Calculated properties

At the r²SCAN+D3(BJ) level, a (100) slab of Al$_3$P$_2$As in I$\bar{4}$m2 (7.9 Å thick layer) shows an electron affinity χ of 4.26 eV. According to PBEsol, a (10$\bar{1}$0) slab of Sc$_2$InN$_3$ in P$\bar{3}$m1 (5.6 Å thick layer) has an electron affinity χ of 3.47 eV. At the r²SCAN level, Bi substituting for Te (site 2 of 2) in Ge2TeSe in R3m (1 in 8) (remark: doubtful: it includes the strain energy of another functional's geometry) shows an energy of substitution of 1.01 eV. According to r²SCAN+rVV10, Ge4SOSeTe in Pm has an atomic volume of 22.6 Å3/atom. According to PBE0@PBE, ordered Mg$_{0.25}$Zn$_{0.75}$O in Amm2 has a theoretical largest eigenvalue gap in the neighborhood of the Fermi level of 3.762 eV and a theoretical ε(lowest unoccupied) − ε(highest occupied) of 3.762 eV. Experimentally, Mg0.25Zn0.75O (alloy, P63mc) has a band gap of 3.83 eV (film, optical absorption). At the PBE level, the (010) surface of TaW in Cmmm (6.9 Å film) shows a nearest-neighbor distance averaged over all atoms of 2.758 Å, a distance between the top and bottom atomic planes of the slab of 4.670 Å and a shortest interatomic distance of 2.724 Å. At the PBE+D3 level, the (111) surface of Mg3P2 in Pn-3m (3.5 Å film) shows an electron affinity χ of 2.72 eV. At the SevenNet-0 (machine-learned potential) level, BiSi$_2$NbO$_8$ in I$\bar{4}$m2 (remark: without LO-TO splitting) shows a highest-frequency Γ mode without LO–TO splitting of 997 cm-1.